crystal & symmetry & system & method & remark & result & lab value \\
\hline
YRh2B2C & Fmmm & - & DFT (PBEsol) & - & mean atomic volume 12 Å^3/atom & - \\
Al4P3As & P-4m2 & -1% biaxial strain in the (001) plane & GFN1-xTB (tight binding) & - & lowest optical phonon frequency at Γ (imaginary shown as negative) 73.29 cm-1 & - \\
InNb₂S₈Sc & No. 3 & - & DFT (r2SCAN) & doubtful & CBM effective mass 0.77 m0 & - \\
Sn2Ge2SSe3 & R3m & - & hybrid DFT (HSE06) & - & theoretical VBM–CBM gap 0.4 eV & - \\
Ag₂Ca₂F₂SeTe & No. 99 & - & DFT (PBEsol) & - & shear modulus (VRH average) 28.47 GPa; Young's modulus E in the Hill approximation 74.34 GPa; single-crystal elastic constant C11 109.9 GPa; single-crystal elastic constant C12 44.75 GPa; single-crystal elastic constant C13 47.17 GPa & - \\
MnNb₅ & No. 65 & - & PET-OMat-S (machine-learned potential) & - & bulk modulus K 180 GPa & - \\
GeRu₂SiY & No. 107 & +2% biaxial strain in the (001) plane & DFT (PBEsol) & without LO-TO splitting & ω_max(Γ) 385 cm-1 & - \\
wurtzite BeS & No. 186 & -1.5% biaxial strain in the (11-20) plane & DFT (r2SCAN) & without LO-TO splitting & ω_max(Γ) 625 cm-1 & - \\
ordered TiSSe₀.₅Te₀.₅ & No. 156 & - & rVV10 & - & near-Fermi-level density of states (DOS, window half-width ≈ 0.2 eV) 0.454 states/eV per atom & - \\
HfS₆Sn₂ & No. 162 & on the lattice of HfTi2S6 & rVV10 & - & theoretical minimum direct band gap 0.882 eV & - \\
GaInS₃ & No. 36 & -3% uniaxial strain along [100] & rVV10 & without LO-TO splitting & ω_max(Γ) 361 cm-1 & - \\
ordered CuIn₀.₅Ga₀.₅Te₂ & No. 121 & +1% biaxial strain in the (001) plane & r2SCAN0 & - & theoretical minimum direct band gap 1.493 eV & CuIn0.5Ga0.5Te2 (alloy, I-42d): band gap 1.27 eV (film, optical absorption) \\
BGa₅P₆ & No. 25 & - & DFT (r2SCAN) & - & theoretical VBM–CBM gap 1.2 eV & - \\
Au₂CuFe & No. 123 & - & DFT (PBEsol) & - & longitudinal acoustic velocity (polycrystalline average) 3.923 km/s; transverse acoustic velocity vT in polycrystalline form 1.682 km/s; Debye temperature from elastic constants 233.0 K & - \\
BaGa₃Rh & No. 107 & - & TM & - & ΔEf -0.5 eV per atom & - \\
Ba2Ag & I4/mmm & - & DFT (r2SCAN) & - & theoretical VBM–CBM gap 0.0 eV & - \\
CoIr₂Ru₂ & No. 71 & - & DFT (PBEsol) & - & net magnetic moment μ 0.1 μB per atom & - \\
Si & No. 206 & +1.5% biaxial strain in the (110) plane & PET-OMat-S (machine-learned potential) & without LO-TO splitting & ω_max(Γ) 439 cm-1 & unstrained Si (diamond cubic, Fd-3m): highest zone-centre phonon 520.4 cm⁻¹ (Raman spectroscopy) \\
ScAuSe2 & R-3m & - & vdW-DF-cx & - & mean atomic volume 25 Å^3/atom & - \\
InSbSn & No. 156 & on the lattice of AuSnSb & HSEsol & - & theoretical VBM–CBM gap 0.0 eV & - \\
Ga₅Si & No. 189 & - & DFT (r2SCAN) & - & ΔEf 0.3 eV per atom & - \\
Ba2HfSe4 & I4/mmm & - & MACE-MPA-0 (machine-learned potential) & - & lowest optical phonon frequency at Γ (imaginary shown as negative) 30.10 cm-1 & - \\
ScAl3N4 & Amm2 & at 10 GPa & DFT (r2SCAN) & without LO-TO splitting & ω_max(Γ) 780 cm-1 & - \\
HfPbZr & No. 129 & - & DFT-LDA & - & near-Fermi-level density of states (DOS, window half-width ≈ 0.2 eV) 0.768 states/eV per atom & - \\